cubic Laves phase LaNi2 by DFT-PBEsol -> volume per atom 15.8 Å³/atom [observed: volume 16.80 Å³/atom (diffraction)]
α-CsSnI3 by PET-MAD-S 1.6+D3(BJ) (machine-learned potential) -> volume per atom 47.0 Å³/atom [observed: CsSnI3 (Pnma): volume 43.59 Å³/atom (300 K, diffraction)]
Ti4AlN3 MAX phase, -1% biaxial strain in the (0001) plane by DFT-PBEsol -> volume per atom 10.9 Å³/atom [observed: unstrained Ti4AlN3 (P63/mmc): volume 11.33 Å³/atom (diffraction)]
GeAs2STe3 (Imm2) by DFT (LDA) -> volume per atom 25.7 Å³/atom
Zr2SSe3 (P3m1) by rev-vdW-DF2 -> volume per atom 24.8 Å³/atom
seifertite (SiO2) (Pbcn) by CHGNet 0.3.0+D3(BJ) (machine-learned potential) -> volume per atom 7.7 Å³/atom [observed: SiO2 (P3221): volume 12.55 Å³/atom (diffraction)]
KCuNbN2 (P-4m2), -0.8% biaxial strain in the (100) plane by DFT-PBE -> volume per atom 17.4 Å³/atom
CoFe (Imma) by DFT-PBEsol -> volume per atom 10.9 Å³/atom [observed: CoFe (Pm-3m): volume 11.66 Å³/atom (diffraction)]
Cr3PtN (Pm-3m), spins ferromagnetic by DFT-PBEsol -> volume per atom 10.9 Å³/atom
InGaN2 (F-43m) by DFT-PBE -> volume per atom 13.9 Å³/atom
AuCu3-type ScIn3 (Pm-3m) by DFT-PBEsol -> volume per atom 22.1 Å³/atom [observed: volume 22.18 Å³/atom (diffraction)]
RbAgO (I4/mmm), started as I-4m2 by DFT-r2SCAN -> volume per atom 24.4 Å³/atom [observed: volume 23.74 Å³/atom (diffraction)]
BaHfN2 (R3m) by DFT (LDA) -> volume per atom 18.7 Å³/atom
HfGeO4 (Cmmm) by PW91 -> volume per atom 11.3 Å³/atom [observed: HfGeO4 (I41/a): volume 10.34 Å³/atom (diffraction)]
KYSn2O6 (Amm2), at 5 GPa by MACE-MPA-0 (machine-learned potential) -> volume per atom 13.2 Å³/atom
LaZnSbS (P4/nmm), -4.5% biaxial strain in the (100) plane by DFT-PBE -> volume per atom 24.8 Å³/atom